Simulation summary

AgYO2 in P63/mmc, #194
functional: HSE06 hybrid DFT
theoretical band gap: 2.67 eV

polonium dioxide in P-3m1, #164
functional: HSE06 hybrid DFT
theoretical band gap: 1.25 eV

PbP in Fm-3m
functional: r2SCAN meta-GGA
theoretical band gap: 0.00 eV

In3Th4 in I-43d, #220
functional: r2SCAN meta-GGA
theoretical band gap: 0.00 eV

ZnCd2Br6 in Cm, #8
functional: r²SCAN+rVV10
theoretical band gap: 2.70 eV

BaPdPtO4 in Pnma
functional: r2SCAN meta-GGA
theoretical band gap: 1.19 eV

AlI2Br in Cmc21
functional: HSE06 hybrid DFT
theoretical band gap: 4.10 eV

CuBaF in R-3m, #166
functional: r2SCAN meta-GGA
theoretical band gap: 0.00 eV

AlScCO in P3m1, #156, start: r²SCAN
functional: GW (G0W0@r²SCAN)
theoretical band gap: 2.44 eV

rhombohedral lithium niobate in R3c, #161
functional: GW (G0W0@r²SCAN)
theoretical band gap: 5.37 eV
lab value: band gap = 4.09 eV (UV absorption edge)

V2BaTl4O8 in I41/a, #88
functional: G0W0 with spin-orbit coupling
theoretical band gap: 4.07 eV

Nb4CaBaO8 in P2/c, #13, spin-unpolarized
functional: r2SCAN meta-GGA
theoretical band gap: 0.93 eV

CaNa2O2 in P-3m1, #164
functional: HSE06+D3
theoretical band gap: 4.69 eV

MgCaAsI in P-3m1, #164
functional: HSE06+D3
theoretical band gap: 2.50 eV

SnBe2As2 in P-3m1, #164
functional: HSE06 hybrid DFT
theoretical band gap: 0.00 eV

RhLi3H4 in Cmcm, #63
functional: HSE06 hybrid DFT
theoretical band gap: 1.02 eV